Calculated properties

When Sc2PtCdZn2 (Amm2) is calculated with PET-OMAD-S (machine-learned potential), the G$_{VRH}$ is 47.05 GPa and the Hill Young's modulus E$_{H}$ is 123.0 GPa.
We ran PET-OMat-S (machine-learned potential) on Ga1 P1 (R-3m) and found that its G$_{VRH}$ is 46.75 GPa, its Hill Young's modulus E$_{H}$ is 113.8 GPa and its energy difference ΔE with respect to the Pa-3 phase is -35.77 meV per atom. Experiment gives Ga1 P1 (F-43m) a shear modulus of 55.3 GPa (isotropic average of measured elastic constants). Experiment gives Ga1 P1 (zincblende, F-43m) a Young's modulus of 142.9 GPa (isotropic polycrystal average).
When N4 Sn3 (I-43d) is calculated with rev-vdW-DF2, the G$_{VRH}$ is 46.96 GPa, the Hill Young's modulus E$_{H}$ is 120.9 GPa, the elastic modulus C$_{11}$ is 123.0 GPa, the elastic modulus C$_{12}$ is 80.22 GPa and the elastic modulus C$_{44}$ is 78.97 GPa. Experiment gives N4 Sn3 (γ, spinel, Fd-3m) a shear modulus of 64 GPa (nanoindentation).
We ran MACE-MPA-0 (machine-learned potential) on Ag3 I2 Na3 O2 (P-4m2) and found that its G$_{VRH}$ is 17.35 GPa, its Hill Young's modulus E$_{H}$ is 45.78 GPa, its elastic modulus C$_{11}$ is 59.93 GPa, its elastic modulus C$_{12}$ is 33.24 GPa, its elastic modulus C$_{13}$ is 32.59 GPa and its elastic modulus C$_{33}$ is 62.87 GPa.
When Fe2CoNi (P2/m) is calculated with PET-OMat-S (machine-learned potential), the G$_{VRH}$ is 63.62 GPa, the Hill Young's modulus E$_{H}$ is 170.8 GPa, the ν$_{VRH}$ is 0.343, the longitudinal sound speed in the polycrystalline material is 5.628 km/s, the speed of sound (shear waves, polycrystal) is 2.753 km/s and the elastic-constant Debye temperature T$_{D}$ is 409.8 K.
When ordered AgSe$_{0.5}$S$_{0.5}$ (R-3m) is calculated with PET-OMat-S (machine-learned potential), the G$_{VRH}$ is 19.17 GPa, the Hill Young's modulus E$_{H}$ is 53.25 GPa, the elastic modulus C$_{11}$ is 102.4 GPa, the elastic modulus C$_{12}$ is 63.40 GPa, the elastic modulus C$_{13}$ is 72.11 GPa and the elastic modulus C$_{33}$ is 98.41 GPa.
We ran PET-OMat-S (machine-learned potential) on C4 Ge2 Pb1 Si5 (Pmm2) and found that its G$_{VRH}$ is 70.60 GPa and its Hill Young's modulus E$_{H}$ is 177.8 GPa.
When Ga2 Li1 (P6/mmm) is calculated with DFT-PBEsol, the G$_{VRH}$ is 20.08 GPa, the Hill Young's modulus E$_{H}$ is 53.10 GPa, the elastic modulus C$_{11}$ is 113.2 GPa, the elastic modulus C$_{12}$ is 46.81 GPa, the elastic modulus C$_{13}$ is 24.22 GPa and the elastic modulus C$_{33}$ is 60.91 GPa.
We ran GFN1-xTB (tight binding) on Ga4 N3 P1 (P-43m) and found that its G$_{VRH}$ is 44.58 GPa, its Hill Young's modulus E$_{H}$ is 113.8 GPa, its elastic modulus C$_{11}$ is 127.5 GPa, its elastic modulus C$_{12}$ is 63.85 GPa, its elastic modulus C$_{44}$ is 55.88 GPa and its ν$_{VRH}$ is 0.277.
We ran MACE-MPA-0 (machine-learned potential) on Be1 Mg2 S2 Se1 (P3m1) and found that its G$_{VRH}$ is 14.84 GPa, its Hill Young's modulus E$_{H}$ is 40.84 GPa, its elastic modulus C$_{11}$ is 74.46 GPa, its elastic modulus C$_{12}$ is 44.89 GPa, its elastic modulus C$_{13}$ is 36.78 GPa and its elastic modulus C$_{33}$ is 115.8 GPa.
We ran PET-OMAD-S+D3(BJ) (machine-learned potential) on ordered W$_{0.5}$Mo$_{0.5}$S$_{1.75}$Se$_{0.25}$ (Pm) and found that its G$_{VRH}$ is 51.03 GPa, its Hill Young's modulus E$_{H}$ is 125.9 GPa and its ν$_{VRH}$ is 0.234.
When Mo1 N3 Zr2 (P-3m1) is calculated with PET-MAD-S 1.6 (machine-learned potential), the G$_{VRH}$ is 87.23 GPa, the Hill Young's modulus E$_{H}$ is 233.1 GPa, the elastic modulus C$_{11}$ is 339.6 GPa, the elastic modulus C$_{12}$ is 188.3 GPa, the elastic modulus C$_{13}$ is 174.0 GPa and the elastic modulus C$_{33}$ is 380.9 GPa.
We ran DFT-PBEsol on H2 Rb1 Tl1 (P4/mmm) (remark: doubtful) and found that its G$_{VRH}$ is 11.90 GPa, its Hill Young's modulus E$_{H}$ is 29.92 GPa, its elastic modulus C$_{11}$ is 54.81 GPa, its elastic modulus C$_{12}$ is 3.02 GPa, its elastic modulus C$_{13}$ is 0.44 GPa and its elastic modulus C$_{33}$ is 68.29 GPa.
When ordered In$_{0.6}$Ga$_{0.4}$P$_{0.2}$As$_{0.8}$ (R3m) is calculated with GFN1-xTB (tight binding), the G$_{VRH}$ is 17.00 GPa, the Hill Young's modulus E$_{H}$ is 46.58 GPa, the elastic modulus C$_{11}$ is 87.88 GPa, the elastic modulus C$_{12}$ is 43.72 GPa, the elastic modulus C$_{13}$ is 41.73 GPa and the elastic modulus C$_{33}$ is 108.3 GPa.
We ran PET-MAD-S 1.6 (machine-learned potential) on TiSiC2 (P3m1) and found that its G$_{VRH}$ is 96.82 GPa, its Hill Young's modulus E$_{H}$ is 247.8 GPa, its elastic modulus C$_{11}$ is 353.7 GPa, its elastic modulus C$_{12}$ is 127.6 GPa, its elastic modulus C$_{13}$ is 127.1 GPa and its elastic modulus C$_{33}$ is 243.1 GPa.
When Pb3 Sn1 Te4 (R3m) is calculated with PET-OMat-S (machine-learned potential), the G$_{VRH}$ is 13.51 GPa, the Hill Young's modulus E$_{H}$ is 35.20 GPa, the elastic modulus C$_{11}$ is 54.04 GPa, the elastic modulus C$_{12}$ is 19.21 GPa, the elastic modulus C$_{13}$ is 23.23 GPa and the elastic modulus C$_{33}$ is 33.62 GPa.
When C1 Hf3 N4 V2 (R-3m) is calculated with PET-OMat-S (machine-learned potential), the G$_{VRH}$ is 136.8 GPa, the Hill Young's modulus E$_{H}$ is 344.9 GPa, the elastic modulus C$_{11}$ is 420.2 GPa, the elastic modulus C$_{12}$ is 151.8 GPa, the elastic modulus C$_{13}$ is 150.0 GPa and the elastic modulus C$_{33}$ is 417.6 GPa.
When C6 Ta5 Ti1 (C2/m) is calculated with PET-MAD-S 1.6 (machine-learned potential), the G$_{VRH}$ is 151.3 GPa, the Hill Young's modulus E$_{H}$ is 378.6 GPa, the ν$_{VRH}$ is 0.251, the longitudinal sound speed in the polycrystalline material is 5.928 km/s, the speed of sound (shear waves, polycrystal) is 3.418 km/s and the elastic-constant Debye temperature T$_{D}$ is 508.9 K. Measurements on C6 Ta5 Ti1 (alloy, Fm-3m) find a Young's modulus of 544 GPa.
When Al1 F1 S2 Sn1 (P4/mmm) is calculated with DFT-PBEsol, the G$_{VRH}$ is 60.04 GPa, the Hill Young's modulus E$_{H}$ is 148.7 GPa, the elastic modulus C$_{11}$ is 172.0 GPa, the elastic modulus C$_{12}$ is 66.94 GPa, the elastic modulus C$_{13}$ is 40.81 GPa and the elastic modulus C$_{33}$ is 212.8 GPa.
When In2GaAlS6 (P-6m2) is calculated with DFT-PBE, the G$_{VRH}$ is 29.08 GPa, the Hill Young's modulus E$_{H}$ is 77.17 GPa, the elastic modulus C$_{11}$ is 107.8 GPa, the elastic modulus C$_{12}$ is 72.79 GPa and the elastic modulus C$_{13}$ is 42.46 GPa.
When ordered Sn$_{0.25}$Ge$_{0.25}$Si$_{0.5}$O$_{2}$ (C2/m) is calculated with SevenNet-0 (machine-learned potential), the G$_{VRH}$ is 132.6 GPa, the Hill Young's modulus E$_{H}$ is 335.9 GPa, the ν$_{VRH}$ is 0.267, the longitudinal sound speed in the polycrystalline material is 8.744 km/s, the speed of sound (shear waves, polycrystal) is 4.931 km/s and the elastic-constant Debye temperature T$_{D}$ is 770.3 K.
We ran rigid-ion Morse (force field) on ordered Sr$_{0.5}$Ca$_{0.5}$ZrO$_{3}$ (P4/mmm) and found that its G$_{VRH}$ is 98.65 GPa, its Hill Young's modulus E$_{H}$ is 251.0 GPa, its elastic modulus C$_{11}$ is 415.0 GPa, its elastic modulus C$_{12}$ is 68.59 GPa, its elastic modulus C$_{13}$ is 67.55 GPa and its elastic modulus C$_{33}$ is 415.5 GPa.
We ran SevenNet-l3i5 (machine-learned potential) on La2HgSnO6 (R-3) and found that its G$_{VRH}$ is 17.13 GPa, its Hill Young's modulus E$_{H}$ is 48.16 GPa, its elastic modulus C$_{11}$ is 160.8 GPa, its elastic modulus C$_{12}$ is 113.3 GPa, its elastic modulus C$_{13}$ is 41.71 GPa and its elastic modulus C$_{33}$ is 104.7 GPa.
We ran DFT-PBE on GaAlSbBi (P3m1) (remark: doubtful) and found that its G$_{VRH}$ is 22.61 GPa, its Hill Young's modulus E$_{H}$ is 57.36 GPa, its elastic modulus C$_{11}$ is 73.25 GPa, its elastic modulus C$_{12}$ is 31.36 GPa, its elastic modulus C$_{13}$ is 18.02 GPa and its elastic modulus C$_{33}$ is 90.02 GPa.